Simulation summary

[rev-vdW-DF2] FeCl2F6 [R-3], at 1.5 GPa: net magnetic moment = 0.22 μB per atom
[DFT (r2SCAN)] Rb2MoF6 [P-3m1]: formation energy = -2.98 eV per atom
[DFT-PBEsol] FeAu2Ag6 [C2/m]: formation energy = 0.09 eV per atom
[DFT (r2SCAN)] PuTe [Pm-3m]: density of states within about 0.2 eV of the Fermi level = 0.897 states/eV per atom, mean Fermi velocity = 2.058 10⁵ m/s, spin polarisation near the Fermi level = 99.61 %, largest spin moment on one atom = 5.619 μB
[evGW0@r2SCAN] Cs5AuO2Se [P4/mmm]: theoretical smallest direct gap = 2.400 eV
[PET-MAD-S 1.6 (machine-learned potential)] LaAlC [Cmcm]: volume = 18.5 Å³ per atom
[WC] LuScTl2Se4 [P2/m]: volume = 26.3 Å³ per atom
[AM05] RbLiHgTe2 [I-4m2]: theoretical smallest direct gap = 0.882 eV
[DFT-PBEsol] AgAuAl2O4 [P-6m2]: formation energy = -1.98 eV per atom
[DFT (r2SCAN)] BaCaTi2O6 [Pmm2] (remark: without LO-TO splitting): highest zone-center phonon frequency = 802 cm⁻¹
[DFT (r2SCAN)] BaTa7O9 [P4/mmm]: elastic constant C33 = 399.1 GPa, elastic constant C44 = 120.9 GPa, Poisson's ratio (Hill average) = 0.240, longitudinal speed of sound in a polycrystal = 6.058 km/s, transverse speed of sound in a polycrystal = 3.543 km/s, elastic Debye temperature = 499.9 K
[hybrid DFT (HSE06)] LuTaO4 [Cmc2_1], +1% uniaxial strain along [001]: theoretical band gap = 5.05 eV
[DFT-PBEsol] TiFe2Cd [P4/mmm] (remark: doubtful): net magnetic moment = 0.48 μB per atom
[DFT-PBEsol] Fe6CN2 [P-31m], at 5 GPa: density of states within about 0.2 eV of the Fermi level = 1.015 states/eV per atom, spin polarisation near the Fermi level = -49.56 %, largest spin moment on one atom = 1.392 μB, magnetocrystalline anisotropy (positive for an easy axis) = -0.062 meV/atom, magnetocrystalline anisotropy per volume (positive for an easy axis) = -1.113 MJ/m³, orbital moment of the most magnetic element = 0.015 μB
[r2SCAN+D3(BJ)] C3H12GaN [R3m], at 8 GPa: volume = 6.8 Å³ per atom [measured: C3H12GaN (R3m) at ambient pressure: volume = 9.78 Å³/atom (150 K, diffraction)]
[DFT (r2SCAN)] Sr2SnIrO6 [C2/m]: longitudinal speed of sound in a polycrystal = 5.654 km/s, transverse speed of sound in a polycrystal = 2.617 km/s, elastic Debye temperature = 375.0 K
[MACE-MPA-0 (machine-learned potential)] NaHgSe [C2/m] (remark: doubtful: it relaxed to a cell whose proportions differ from the given one's by over 8%): lowest optical phonon at the zone centre (negative if imaginary) = 32.63 cm⁻¹
[r2SCAN+D3(BJ)] A7 P, +1% uniaxial strain along [1-100]: theoretical band gap = 0.00 eV [measured: unstrained P (black phosphorus (orthorhombic layered), Cmce): band gap = 0.29 eV (2 K, photoluminescence)]
[PET-OMat-S (machine-learned potential)] Cu3Pb [R-3m] (remark: without LO-TO splitting): highest zone-center phonon frequency = 243 cm⁻¹
[hybrid DFT (HSE06)] WCo [Pmma]: bulk modulus = 317 GPa
[HSE06+D3(BJ)] HfZrVSe6 [R3], on the lattice of HfZrVS6: largest spin moment on one atom = 1.704 μB
[MACE-MPA-0 (machine-learned potential)] Na2PtO3 [C2/m]: lowest optical phonon at the zone centre (negative if imaginary) = 108.5 cm⁻¹
[DFT (LDA)] Ti2V3N5 [P-6m2]: density of states within about 0.2 eV of the Fermi level = 0.538 states/eV per atom, largest spin moment on one atom = 0.000 μB
[DFT (r2SCAN)] CsB3S5 [P1], -3% uniaxial strain along [100] (remark: doubtful): hole mass (harmonic mean over directions) = 1.812 m_e
[HSE06+D3] dimorphite (As4S3) [Pnma], at 2 GPa: theoretical band gap = 2.46 eV
[rev-vdW-DF2] CsKPH5 [Cm]: theoretical band gap = 2.40 eV
[r2SCAN+rVV10] SiBi4Se7 [P-3m1]: lattice constant a = 4.091 Å, lattice constant c = 22.77 Å, density = 7.128 g/cm³, mean distance to the nearest neighbour = 2.847 Å
[r2SCAN+rVV10] Ti2ZrSe5Te [P3m1], +1.5% biaxial strain in the (0001) plane: volume = 24.8 Å³ per atom
[r2SCAN+SOC] Ir2Sn [Pnma]: formation energy = 0.06 eV per atom
[DFT (r2SCAN)] CaLaAuCu [F-43m]: volume = 24.2 Å³ per atom
[MACE-MPA-0 (machine-learned potential)] SrRuO3 [Pnma]: formation energy = -1.93 eV per atom
[DD-PBE0] C20H28O4 [P-1]: theoretical band gap = 5.78 eV